Simulation summary

When Li2TiMoO6 (R3) is calculated with DFT-PBE, the E_form is -2.39 eV atom⁻¹.
When IrCoAl4 (Cmmm) is calculated with AM05, the DOS within ~0.2 eV of E_F is 0.429 states/eV per atom.
When Ta2VC3 (Immm) is calculated with DFT-PBEsol, the V/N is 10.4 Å³ per atom.
We ran DFT (r2SCAN) on Ti3PdSi4 (Pm) and found that its unit cell dimension a is 4.940 Å, its lattice constant b is 3.669 Å, its lattice constant c is 6.548 Å, its density ρ is 5.070 g/cm3, its mean nearest-neighbour distance is 2.464 Å and its angle between the a and c axes of the conventional cell is 90.10 deg.
We ran rev-vdW-DF2 on h-boron nitride (biaxially strained by +3% in the (0001) plane) and found that its ε_zz (z normal to the (0001) plane) is 0.448 %.
We ran revPBE on YBiSbO4Br (I4/mmm) (biaxially strained by +1.5% in the (001) plane) and found that its computed smallest valence-to-conduction band gap at the same k-point is 1.509 eV.
When ordered Ge0.5Si0.5O2 (Cmmm) (under uniaxial strain of +2% in the [100] direction) is calculated with revPBE+D3(BJ), the E_strain is 4.988 meV atom⁻¹ and the σ_uniaxial (tensile > 0) is 8.942 GPa.
We ran DFT-PBE on HfCo6Ge6 (P6/mmm) and found that its unit cell dimension a is 5.058 Å, its lattice constant c is 7.782 Å, its density ρ is 9.322 g/cm3 and its mean nearest-neighbour distance is 2.456 Å.
When Al2NP (P3m1) ((10-10) plane strained biaxially by -2.25%, remaining dimensions unchanged) is calculated with MACE-MPA-0 (machine-learned potential), the E_strain is 14.45 meV atom⁻¹ and the average in-plane stress (tensile positive) is -7.029 GPa.
We ran DFT-PBE on ordered Sc0.5In0.5N (P4/mmm) and found that its softest optical mode frequency at q = 0 (negative if unstable) is 148.0 cm^-1.
We ran LDA (VWN) on a 2D form of boron antimonide and found that its computed smallest valence-to-conduction band gap at the same k-point is 0.309 eV.
When TiCo2Al (P4/mmm) is calculated with PW91, the E_form is -0.57 eV atom⁻¹. In experiments on TiCo2Al (Fm-3m), the formation enthalpy is -220 kJ/mol (powder, 298 K, high-temperature direct synthesis calorimetry).
We ran WC on NbVN2 (Pmm2) (biaxially strained by +2.25% in the (001) plane) and found that its DOS within ~0.2 eV of E_F is 0.128 states/eV per atom, its E_strain is 21.73 meV atom⁻¹ and its average in-plane stress (tensile positive) is 15.68 GPa.
We ran DFT (r2SCAN) on Sn3GeSi2N8 (Pm) ((100) plane strained biaxially by +1.5%, remaining dimensions unchanged) and found that its computed smallest valence-to-conduction band gap at the same k-point is 1.586 eV.
When a sheet of Pt3SeS5 (+1.5% biaxial strain in its plane) is calculated with HSE06@PBE (remark: doubtful), the conduction band minimum below the vacuum level is 4.52 eV.
We ran PBE+D3(BJ) on HAlO2 (Pnnm) and found that its softest optical mode frequency at q = 0 (negative if unstable) is -402.2 cm^-1, its mean electronic dielectric constant ε_∞ is 3.232 and its n_avg (long-wavelength limit, mean over directions) is 1.798. Experiment gives HAlO2 (boehmite, Cmcm) a refractive index of 1.624 (at 589.6 nm).
We ran DFT (r2SCAN) on ordered VS0.5Se1.5 (P3m1) (cell parameters taken from Nb2SSe3) and found that its total magnetic moment per atom is 0.34 Bohr magnetons per atom.
We ran PET-MAD-S 1.6 (machine-learned potential) on TiPdAgIn (F-43m) and found that its E_form is -0.18 eV atom⁻¹.
When Sc2InGaN4 (P3m1) is calculated with DFT-PBE, the V/N is 14.3 Å³ per atom.
When InBP2 (P-4m2) (biaxially strained by +3% in the (001) plane) is calculated with GW (G0W0 from PBE), the computed bandgap is 0.93 eV.
We ran r²SCAN+D3(BJ) on B2NP (P-6m2) and found that its V/N is 13.2 Å³ per atom.
We ran rVV10 on HfSnS2Se2 (P3m1) (-2.25% uniaxial strain along [11-20]) and found that its E_strain is 4.343 meV atom⁻¹ and its σ_uniaxial (tensile > 0) is -2.515 GPa.
We ran LAK on CdZnSeTe (P3m1) ((11-20) plane strained biaxially by +2.25%, remaining dimensions unchanged) and found that its computed bandgap is 1.15 eV.
When elemental gallium-II (I-43d) (biaxially strained by -0.5% in the (111) plane) is calculated with DFT (r2SCAN), the DOS within ~0.2 eV of E_F is 0.373 states/eV per atom, the E_strain is -0.036 meV atom⁻¹ and the average in-plane stress (tensile positive) is -0.369 GPa.